TaNb₄VN₆ (tantalum niobium vanadium nitride) [No. 38] | r2SCAN | volume per atom: 10 Å^3/atom
Zr3WO8 [P-4m2] | LDA | volume per atom: 10 Å^3/atom
SrTiO₃ (strontium titanium oxide) [No. 99] | rigid-ion Morse (force field) (remark: doubtful) | volume per atom: 12 Å^3/atom [experiment: SrTiO3 (Pm-3m): volume = 11.85 Å³/atom (diffraction)]
Hg₅SSe₄ [No. 160] | PET-MAD-S 1.6 (machine-learned potential) | volume per atom: 29 Å^3/atom
Mo-Re compound MoRe [No. 166] | PET-OMat-S (machine-learned potential) | volume per atom: 15 Å^3/atom
BSb [No. 216] | PBE+D3(BJ) | volume per atom: 18 Å^3/atom
wurtzite SiC | PBEsol | volume per atom: 10 Å^3/atom [experiment: volume = 10.34 Å³/atom (diffraction)]
Mg₂SnGeO₆ [No. 8] | rigid-ion Morse (force field) | volume per atom: 12 Å^3/atom
YAl3N4 [Cmmm] | PW91 | volume per atom: 10 Å^3/atom
ZnHg₂S₂Se [No. 156] | Stillinger-Weber (force field) | volume per atom: 24 Å^3/atom
Cd₆Te₅Se [No. 157] | PET-OMat-S+D3(BJ) (machine-learned potential) | volume per atom: 34 Å^3/atom
Ga4P2SbAs [I-4] | SevenNet-l3i5 (machine-learned potential) | volume per atom: 23 Å^3/atom
KTiPBr₂ [No. 187] | PBEsol | volume per atom: 28 Å^3/atom
γ-Si3N4 [Fd-3m] | PBE | volume per atom: 8 Å^3/atom [experiment: Si3N4 (P63/m): volume = 10.40 Å³/atom (295 K, diffraction)]
Th-Ag compound ThAg₂ [No. 191] | r2SCAN | volume per atom: 23 Å^3/atom [experiment: volume = 22.65 Å³/atom (diffraction)]
InBAs₂ [No. 156] | PBEsol | volume per atom: 20 Å^3/atom
Ca₂TiNbO₆ (calcium titanium niobium oxide) [No. 123] | PBE | volume per atom: 12 Å^3/atom
Ga₃AsSb₂ [No. 156] | CHGNet 0.3.0 (machine-learned potential) | volume per atom: 28 Å^3/atom
HfZnO₃ (hafnium zinc oxide) [No. 155] | PBEsol | volume per atom: 12 Å^3/atom
Sr2ZrRuO6 [C2/m] | PBE | volume per atom: 13 Å^3/atom
Ga₅N₂PSbAs [No. 8] | PBE | volume per atom: 19 Å^3/atom
Pd₃P (palladium phosphide) [No. 62] | PBEsol | volume per atom: 14 Å^3/atom [experiment: volume = 14.35 Å³/atom (diffraction)]
CuPt-ordered InGaSb₂ | MACE-MPA-0+D3(BJ) (machine-learned potential) | volume per atom: 32 Å^3/atom
Sr₂HfTiO₆ (strontium hafnium titanium oxide) [No. 87] | PBE | volume per atom: 13 Å^3/atom